Calculated properties

MACE-MPA-0 (machine-learned potential) gives MgZn₃S₃Te in P3m1 (+3% uniaxial strain along [11-20]) (remark: without LO-TO splitting) an ω_max(Γ) of 329 cm-1.
SevenNet-l3i5 (machine-learned potential) gives CsCl-type TiRu (+3% uniaxial strain along [001], other dimensions held) (remark: without LO-TO splitting) an ω_max(Γ) of 131 cm-1.
PET-OMat-S (machine-learned potential) gives NdS in Fm3̄m (remark: without LO-TO splitting) an ω_max(Γ) of 258 cm-1.
PET-OMat-S (machine-learned potential) predicts that Mg4Sn3SiAs8 in P3m1 (remark: without LO-TO splitting) has an ω_max(Γ) of 388 cm-1.
PBE+D3(BJ) predicts that ZrS₂ in P3̄m1 (on the lattice of TiS2) (remark: without LO-TO splitting) has an ω_max(Γ) of 383 cm-1. Experiment gives unstrained ZrS2 (1T trigonal (phase I), P-3m1) a highest zone-centre phonon of 332.7 cm⁻¹ (powder, Raman scattering).
MACE-MPA-0 (machine-learned potential) predicts that NiCuAl₂ in P4/mmm (+1% biaxial strain in the (100) plane, other dimensions held) (remark: without LO-TO splitting) has an ω_max(Γ) of 309 cm-1.
r2SCAN meta-GGA gives cinnabar-type HgTe (remark: without LO-TO splitting) an ω_max(Γ) of 176 cm-1. As measured, HgTe (zinc blende, F-43m) has a highest zone-centre phonon of 116 cm⁻¹ (film, 1.5 K, resonant Raman scattering).
DFT-LDA predicts that a sheet of CdCl2 (+0.8% biaxial strain in its plane) (remark: without LO-TO splitting) has an ω_max(Γ) of 237 cm-1.
DFT (PBE) gives AlPt₂ in I4/mmm (remark: without LO-TO splitting) an ω_max(Γ) of 337 cm-1.
SevenNet-0 (machine-learned potential) predicts that CoNi₂Ge₆ in I4/mmm (remark: without LO-TO splitting) has an ω_max(Γ) of 215 cm-1.
PET-OMat-S (machine-learned potential) gives Ga₂B₂N₃As in Pmm2 (remark: without LO-TO splitting) an ω_max(Γ) of 980 cm-1.
SevenNet-l3i5 (machine-learned potential) predicts that Ga₄P₃As in P4̄m2 (remark: without LO-TO splitting) has an ω_max(Γ) of 333 cm-1.
PET-OMat-S (machine-learned potential) gives LaCu₂In in Fm3̄m (-1.5% uniaxial strain along [111]) (remark: without LO-TO splitting) an ω_max(Γ) of 146 cm-1.
optB88-vdW gives NbSi in Cmmm (remark: without LO-TO splitting) an ω_max(Γ) of 383 cm-1.
r2SCAN meta-GGA predicts that KTaO3 in Pm-3m (remark: without LO-TO splitting) has an ω_max(Γ) of 534 cm-1. Experiment gives it a highest zone-centre phonon of 838 cm⁻¹ (cubic perovskite, 295 K, infrared reflectance).
MEAM (force field) gives CoPt in Pm3̄m (remark: without LO-TO splitting) an ω_max(Γ) of 302 cm-1.
PET-OMat-S (machine-learned potential) predicts that AgPb in Pm3̄m (remark: without LO-TO splitting) has an ω_max(Γ) of 71 cm-1.
PET-OMat-S+D3(BJ) (machine-learned potential) gives InGaSeTe in P6̄m2 (remark: without LO-TO splitting) an ω_max(Γ) of 279 cm-1.
PET-OMat-S (machine-learned potential) predicts that cubic SrTiO3 in Pm-3m (remark: without LO-TO splitting) has an ω_max(Γ) of 509 cm-1. Measurements on it find a highest zone-centre phonon of 544 cm⁻¹ (cubic perovskite, single crystal, 300 K, infrared ellipsometry).
PET-OMat-S (machine-learned potential) predicts that Ti₃Co₃Ge₂Si in P6̄2m (remark: without LO-TO splitting) has an ω_max(Γ) of 400 cm-1.
DFT (PBE) gives Hf₂WSiO₈ in I4̄m2 (remark: without LO-TO splitting) an ω_max(Γ) of 901 cm-1.
DFT (PBEsol) gives GaAlP2 in P-4m2 (+2.4% biaxial strain in the (110) plane, other dimensions held) (remark: without LO-TO splitting) an ω_max(Γ) of 407 cm-1.
PET-OMat-S (machine-learned potential) predicts that zinc-blende GaP (remark: without LO-TO splitting) has an ω_max(Γ) of 345 cm-1. Measurements on GaP (F-43m) find a highest zone-centre phonon of 366 cm⁻¹ (300 K, infrared reflectivity).
PET-OMat-S (machine-learned potential) predicts that a sheet of CaCdCl4 (+1.5% uniaxial strain in its plane, at right angles to a shortest lattice vector) (remark: without LO-TO splitting) has an ω_max(Γ) of 260 cm-1.